Computed values

At the HSE06+D3 level, neodymium aluminum oxide (NdAlO$_{3}$) (space group R$\bar{3}$c) (remark: 4f levels left out) shows a calculated direct gap E$_{g}$^dir of 5.84 eV.

According to CAM-B3LYP, NaCl-type BaSe (geometry optimized at the r²SCAN+rVV10 level) has a calculated direct gap E$_{g}$^dir of 5.85 eV. As measured, it has a smallest direct gap of 3.66 eV (NaCl structure, 2 K, at X).

At the HSE level, antifluorite Be$_{2}$C shows a calculated direct gap E$_{g}$^dir of 5.14 eV.

At the revTPSS level, Ba2SmInSe5 (space group Cmc21) (remark: 4f levels left out) shows a calculated direct gap E$_{g}$^dir of 1.22 eV.

At the QSGW level, rhombohedral GaF$_{3}$ (at the r2SCAN geometry) shows a calculated direct gap E$_{g}$^dir of 12.54 eV. In the lab, it shows a band gap of 9.6 eV (rhombohedral).

At the rVV10 level, Bi$_{3}$(TeO$_{6}$)(BO$_{3}$) (space group P6$_{3}$) shows a calculated direct gap E$_{g}$^dir of 2.61 eV.

According to r2SCAN0, lawrencite (FeCl$_{2}$) (space group R$\bar{3}$m) has a calculated direct gap E$_{g}$^dir of 4.93 eV.

At the HSE06+D3 level, chalcopyrite ZnSiAs2 (space group I-42d) shows a calculated direct gap E$_{g}$^dir of 1.70 eV. In experiments on it, the smallest direct gap is 2.12 eV (chalcopyrite, 300 K, A transition, pseudodirect material).

At the evGW0 level, Li$_{2}$SiO$_{3}$ (space group Cmc2$_{1}$) (at the r2SCAN geometry) shows a calculated direct gap E$_{g}$^dir of 9.74 eV.

At the r2SCAN+D3 level, LaPO$_{4}$ (space group P2$_{1}$/c) shows a calculated direct gap E$_{g}$^dir of 5.46 eV. When it is measured, the band gap is 8.7 eV.

According to HSE06+D3, monoclinic NdPO$_{4}$ (remark: 4f levels left out) has a calculated direct gap E$_{g}$^dir of 7.66 eV.

According to optB86b-vdW, chromium chloride (CrCl$_{2}$) (space group Pnnm) has a calculated direct gap E$_{g}$^dir of 0.85 eV.

At the r2SCAN0 level, pyrope garnet Mg$_{3}$Al$_{2}$Si$_{3}$O$_{12}$ (at the r2SCAN geometry) shows a calculated direct gap E$_{g}$^dir of 8.39 eV. In experiments on it, the band gap is 8.7 eV (pyrope, 300 K, normal-incidence specular reflectance).

According to r2SCAN0, ceria (CeO2) (space group Fm-3m) has a calculated direct gap E$_{g}$^dir of 4.83 eV. Measurements on it find a smallest direct gap of 3.37 eV (fluorite, powder, diffuse reflectance).

According to DD-RSH-CAM, Ba3Dy2P4S16 (space group Pbcn) (on the r2SCAN structure) (remark: 4f levels left out) has a calculated direct gap E$_{g}$^dir of 4.14 eV.

According to r2SCAN+D4, AlCl3 (space group C2/m) has a calculated direct gap E$_{g}$^dir of 5.94 eV.

According to CAM-B3LYP, rubidium copper zirconium sulfide (RbCuZrS$_{3}$) (space group Cmcm) (at the r2SCAN geometry) has a calculated direct gap E$_{g}$^dir of 4.17 eV. Measurements on RbCuZrS3 (Cmcm) find a band gap of 1.44 eV (diffuse reflectance).

According to G0W0@r2SCAN, plus r2SCAN's shift by spin-orbit coupling, orthorhombic Sb$_{2}$Se$_{3}$ (space group Pnma) (geometry optimized at the r²SCAN+rVV10 level) has a calculated direct gap E$_{g}$^dir of 1.39 eV. In the lab, Sb2Se3 (Pnma) shows a smallest direct gap of 1.17 eV (orthorhombic, 298 K).

According to rev-vdW-DF2, half-Heusler LaPdBi has a calculated direct gap E$_{g}$^dir of 0.30 eV.

According to HSE, orthorhombic LuFeO$_{3}$ (geometry optimized at the r²SCAN+U level) has a calculated direct gap E$_{g}$^dir of 3.70 eV. Measurements on it find an optical gap of 2.06 eV (orthorhombic perovskite, powder, UV-visible absorbance).

At the G0W0@r2SCAN, plus r2SCAN's shift by spin-orbit coupling level, Tl$_{3}$PS$_{4}$ (space group Pnma) (geometry optimized at the r²SCAN+rVV10 level) shows a calculated direct gap E$_{g}$^dir of 2.95 eV. As measured, it has a band gap of 2.2 eV (from P K emission and absorption edges, error 0.3 eV, X-ray emission and absorption).

At the HISS level, In$_{2}$BP$_{3}$O$_{12}$ (space group P6$_{3}$/m) (at the r2SCAN geometry) shows a calculated direct gap E$_{g}$^dir of 7.19 eV.

According to G0W0@PBE, potassium niobium oxide (KNb$_{3}$O$_{8}$) (space group Cmcm) (at the r2SCAN geometry) has a calculated direct gap E$_{g}$^dir of 4.70 eV.

According to PBE0, spinel Sn$_{3}$N$_{4}$ (at the r2SCAN geometry) has a calculated direct gap E$_{g}$^dir of 2.29 eV. In the lab, Sn3N4 (Fd-3m) shows a band gap of 1.6 eV (γ, spinel, direct, approximate).